1. Cu₃RbTe₂ (P3̄m1), (0001) face: r2SCAN meta-GGA (remark: may be polar) E_surf 0.54 J/m²
2. C₇Nb₂Sc₆ (P4₃32), (100) face: r2SCAN meta-GGA E_surf 1.41 J/m²
3. Na₂PPt₈ (Amm2), (160) face: r2SCAN meta-GGA E_surf 1.32 J/m²
4. CrP₄Si₂ (R3m): r2SCAN meta-GGA cell volume per atom 18.8 Å3/atom
5. Pt₃Sc₃Ti₂ (P6₃/mcm): r2SCAN meta-GGA shear modulus G 39 GPa, Young modulus 106 GPa
6. Co₂P₂Sc (I4/mmm), point defect Hᵢ: r2SCAN meta-GGA binding energy Eb of one inserted H atom -1.05 eV, relaxation volume Ω_rel of an interstitial hydrogen atom 2.9 Å3, ΔM_tot of the cell on adding one H atom 0.16 μ_B
7. CuFe₂Ge₄NiO₂₄Sr₈ (P4mm): r2SCAN meta-GGA shear modulus G 107 GPa, Young modulus 264 GPa
8. AsCu₃S₂Se₂ (C2): RPBE adsorption energy of atomic hydrogen at the GGA-RPBE level -0.23 eV
9. K3Na3Bi7Te14 (R-3), (10-11) surface: r²SCAN+rVV10 E_surf 0.43 J/m²
10. O₆RuTeTl (P3̄1c): r2SCAN meta-GGA shear modulus G 26 GPa, Young modulus 68 GPa
11. O₁₁V₂W₂ (R3̄m): r²SCAN+D4 calculated Eg 1.79 eV
12. CsNbO₆Te (Imma): r2SCAN meta-GGA shear modulus G 93 GPa, Young modulus 224 GPa
13. Lu2O2Te (Amm2): r2SCAN meta-GGA total magnetic moment per atom 0.00 μB per atom
14. MoAlSi (Fdd2): r2SCAN meta-GGA shear modulus G 126 GPa, Young modulus 310 GPa
15. MnFeGe (P-62m), (30-32) surface: r2SCAN meta-GGA (remark: perhaps lowered by a distortion) E_surf 1.44 J/m²
16. Ga₇Ir₈Ru₈SiTi₈ (F4̄3m): r2SCAN meta-GGA total magnetic moment per atom 0.00 μB per atom
17. GaLu₅Te₄ (C2/m): r²SCAN+rVV10 compression modulus 66 GPa
18. Y3Ta12NbO36 (P1), no spin: r²SCANh cell volume per atom 12.1 Å3/atom
19. Mg4CdTe5 (I-4): HSE06+D3 cell volume per atom 32.3 Å3/atom
20. Cl₂O₃Si₂ (I4̄2d): derived from a search for surface states (r²SCAN+rVV10) surface-to-bulk band gap ratio (semilocal DFT) 99 %
21. GeO₁₃Sc₂Ti₄ (Cm): r2SCAN meta-GGA cell volume per atom 11.7 Å3/atom
22. AlW₃ (P4/nmm): r2SCAN meta-GGA compression modulus 250 GPa
23. K6CaHg4Se4 (P-43m): r²SCAN+rVV10 formation energy -0.97 eV/atom
24. BeCdTe₂ (I4̄2d): G0W0@r²SCAN (with r²SCAN's spin-orbit coupling added) minimum vertical band gap from one-shot GW with spin-orbit coupling 2.75 eV, calculated energy difference between the lowest direct and fundamental quasiparticle gaps (G₀W₀ including spin–orbit coupling) 0.00 eV
25. Pt₃W (C2/m): r2SCAN meta-GGA cell volume per atom 15.2 Å3/atom
26. Pd2AuTl (P4/mmm): r2SCAN meta-GGA total magnetic moment per atom 0.00 μB per atom
27. Cs₂H₂N (C2), (001) face: r²SCAN+rVV10 E_surf 0.12 J/m²
28. V4Mn3Fe (Im-3m): r2SCAN meta-GGA formation energy -0.19 eV/atom
29. Ir₃O₁₄Pb₄Pt (Pmna): r2SCAN meta-GGA compression modulus 175 GPa
30. β-O₆SU: r2SCAN meta-GGA cell volume per atom 16.1 Å3/atom [measured: volume = 15.08 Å³/atom (diffraction)]
31. GdBi8Ge7SbTe19 (Cm): r²SCAN+rVV10 cell volume per atom 31.7 Å3/atom
32. spinel LiTi2O4 (Fd-3m): r2SCAN meta-GGA compression modulus 140 GPa